Simulation summary

Formula	Symmetry	Case	Theory	Remark	Result	measured
VHf₂TiO₈	C222	biaxial ε_∥ = -1%, (100) plane	DFT-PBEsol	-	density of states within about 0.4 eV of the Fermi level 0.291 states/eV per atom; spin polarisation near the Fermi level 90.00 %; largest spin moment on one atom 0.801 μB; energy relative to the unstrained cell 1.586 meV/atom; mean in-plane stress, positive in tension -1.999 GPa	-
Ba3FeSn2O9	P-3m1	at 2.5 GPa	LDA+U	-	density of states within about 0.4 eV of the Fermi level 0.326 states/eV per atom; spin polarisation near the Fermi level 27.52 %; largest spin moment on one atom 3.818 μB	-
MnBa₂Se₄	Fmmm	-3% [100] uniaxial strain	DFT-r2SCAN	not the ground state; doubtful: the average over energy may be far from the value at the Fermi level itself, and can even change the other way	density of states within about 0.4 eV of the Fermi level 0.645 states/eV per atom	-
Nb₂Ta₂SiP₇	P1	-	SCAN	-	density of states within about 0.4 eV of the Fermi level 0.308 states/eV per atom	-
Co₄Fe₃Si	Cmmm	-	DFT-r2SCAN	-	density of states within about 0.4 eV of the Fermi level 0.399 states/eV per atom; spin polarisation near the Fermi level -29.40 %; largest spin moment on one atom 3.076 μB; energy relative to the P4/mmm order 24.69 meV/atom	-
Hg₄Sn₄Te₃Se₅	Cmm2	-	DFT (LDA)	-	density of states within about 0.4 eV of the Fermi level 0.173 states/eV per atom	-
Au₉Fe₇	I4/mmm	-	DFT-r2SCAN	not the ground state	density of states within about 0.4 eV of the Fermi level 0.714 states/eV per atom; spin polarisation near the Fermi level -8.48 %; largest spin moment on one atom 3.360 μB	-
LuBaP₂O₈	P-3m1	biaxial ε_∥ = +2%, (0001) plane	r2SCAN+D4	-	density of states within about 0.4 eV of the Fermi level 0.801 states/eV per atom; energy relative to the unstrained cell 6.070 meV/atom; mean in-plane stress, positive in tension 3.059 GPa	-
Sc6NiPt3Cu6	P-6	-	DFT-r2SCAN	-	density of states within about 0.4 eV of the Fermi level 0.650 states/eV per atom	-
TiPt3S3Te4Se	Cm	-	DFT (LDA)	-	density of states within about 0.4 eV of the Fermi level 0.295 states/eV per atom	-
TaHf₂Cu₆As₆	P-31m	-	rev-vdW-DF2	-	density of states within about 0.4 eV of the Fermi level 0.365 states/eV per atom	-
Fe2CoPd9	P4/mmm	-	r2SCAN-L	-	density of states within about 0.4 eV of the Fermi level 0.902 states/eV per atom; spin polarisation near the Fermi level -46.95 %; largest spin moment on one atom 3.280 μB	-
Zn₂AuPd₅Ca₈	Fmm2	ordered Fmm2 structure with 50% unlike-atom pairs	r2SCAN+SOC	-	density of states within about 0.4 eV of the Fermi level 0.444 states/eV per atom	-
Nb6Cr7	R-3m	-	DFT-r2SCAN	-	density of states within about 0.4 eV of the Fermi level 0.935 states/eV per atom	-
Sn₃InNi₂	Pn-3m	-	DFT-r2SCAN	-	density of states within about 0.4 eV of the Fermi level 0.332 states/eV per atom	-
CaZn	P4/mmm	-	DFT-r2SCAN	-	density of states within about 0.4 eV of the Fermi level 0.643 states/eV per atom	-
Ir₃TaO₈	R-3	-	vdW-DF-C09	-	density of states within about 0.4 eV of the Fermi level 0.403 states/eV per atom	-
Ti₂HfN₃	C2/m	biaxial ε_∥ = -0.5%, (010) plane	SCAN	-	density of states within about 0.4 eV of the Fermi level 0.381 states/eV per atom	-
NiPt	P2/m	-	vdW-DF2	-	density of states within about 0.4 eV of the Fermi level 1.504 states/eV per atom; spin polarisation near the Fermi level -31.49 %; largest spin moment on one atom 0.649 μB	Ni0.5Pt0.5 (alloy, Fm-3m): ordered moment 0.28 μB (for Ni, magnetic diffuse neutron scattering)
Co₂ZrHfB₆	C2/m	same cell size and shape as HfTiCo₂B₆	DFT-PBEsol	-	density of states within about 0.4 eV of the Fermi level 0.236 states/eV per atom	-
IrNiGe₂	P2₁/c	-	DFT-r2SCAN	-	density of states within about 0.4 eV of the Fermi level 0.305 states/eV per atom	-
Ni₃Ir₈	C2/m	-	WC	-	density of states within about 0.4 eV of the Fermi level 1.200 states/eV per atom	-
Y₆AsBi₃Sb₂	C2	-	DFT (LDA)	-	density of states within about 0.4 eV of the Fermi level 0.180 states/eV per atom	-
Zn₃W₃O₈	R-3m	-	DFT (LDA)	-	density of states within about 0.4 eV of the Fermi level 0.283 states/eV per atom	-